Simulation summary

AlCuP2Se6 [R3, No. 146] by HSE06 → theoretical band gap 2.27 eV
In2Na2SiSe6 [Cc, No. 9] by HSE06 → theoretical band gap 2.68 eV
PrLaF6 [P321, No. 150] by HSE06 (remark: 4f levels left out) → theoretical band gap 9.81 eV
InTe [C2/m, No. 12] by HSE06+D3 → theoretical band gap 1.26 eV [expt.: InTe (I4/mcm): band gap 0.22 eV (polycrystal, optical absorption)]
BaO [F-43m] by r2SCAN → theoretical band gap 2.67 eV [expt.: BaO (rocksalt, Fm-3m): band gap 4.0 eV]
Mg11Al2O2(NH)2(CN2)9Cl2 [P-3m1, No. 164] by HSE06 → theoretical band gap 0.98 eV
Ni14CrSi [Pmmm, No. 47] by r2SCAN → theoretical band gap 0.00 eV
Sn7Ga15ScNiO40 [Pm, No. 6] by r²SCANh → theoretical band gap 2.58 eV
orthorhombic SnCaO3 by HSE06 → theoretical band gap 4.23 eV [expt.: band gap 4.6 eV (powder, diffuse reflectance)]
Ba4As2Se [I-42d, No. 122] by r²SCANh → theoretical band gap 1.99 eV
CsLiMg2Te3 [P2221] by HSE06 → theoretical band gap 2.94 eV
Bi3Zr2Sc3 [P63/mcm, No. 193] by HSE06 → theoretical band gap 0.00 eV
Al3NbN4 [P63/mmc] by r2SCAN → theoretical band gap 1.96 eV
RhAgS2 [R-3m, No. 166] by HSE06 → theoretical band gap 1.69 eV
MgGeP2 [Pna21, No. 33] by r2SCAN → theoretical band gap 1.69 eV [expt.: MgGeP2 (sphalerite, F-43m): band gap 2.0 eV]
Hf2ThSe6 [P-31m, No. 162] by r²SCAN+rVV10 → theoretical band gap 1.50 eV
Si39BC39As [P1, No. 1] by HSE06 → theoretical band gap 2.87 eV
AgSr2AsTe [P63/mmc, No. 194] by DD-RSH-CAM with spin-orbit coupling → theoretical band gap 1.14 eV
Zn20Ge2Si18AsN39 [P1, No. 1] by DD-RSH-CAM with spin-orbit coupling → theoretical band gap 2.92 eV
Ca16Si3Sb2Te7 [P1, No. 1] by HSE06 → theoretical band gap 1.60 eV
Lu2TaC2Sb [P63/mmc] by r2SCAN → theoretical band gap 0.00 eV
WTeSe [R3m] by r²SCAN+rVV10 → theoretical band gap 0.99 eV
Ta4Ca5O15 [P-3c1, No. 165] by HSE06 → theoretical band gap 4.94 eV
CuBi2LaO4Br2 [I-4m2, No. 119] by an optimally tuned hybrid with spin-orbit coupling → theoretical band gap 2.00 eV
Nb4FeOs3Sb4 [P-43m] by HSE06 → theoretical band gap 0.97 eV
BeF2 [R-3m, No. 166] by HSE06 → theoretical band gap 10.23 eV
In2TeSe2 [R3m, No. 160], start: HSE06 by GW (G0W0 from HSE06) → theoretical band gap 0.59 eV
VCuCaO4F [C2/c, No. 15] by r2SCAN → theoretical band gap 1.39 eV
ordered SnSe0.5S1.5 [R-3m, No. 166] by HSE06 → theoretical band gap 1.53 eV
YSbO2S [Pnma, No. 62] by HSE06+D3 → theoretical band gap 2.56 eV
LaGeBi2 [Pmma] by optB86b-vdW → theoretical band gap 0.00 eV
UMnO4 [Cmmm, No. 65] by r2SCAN → theoretical band gap 0.00 eV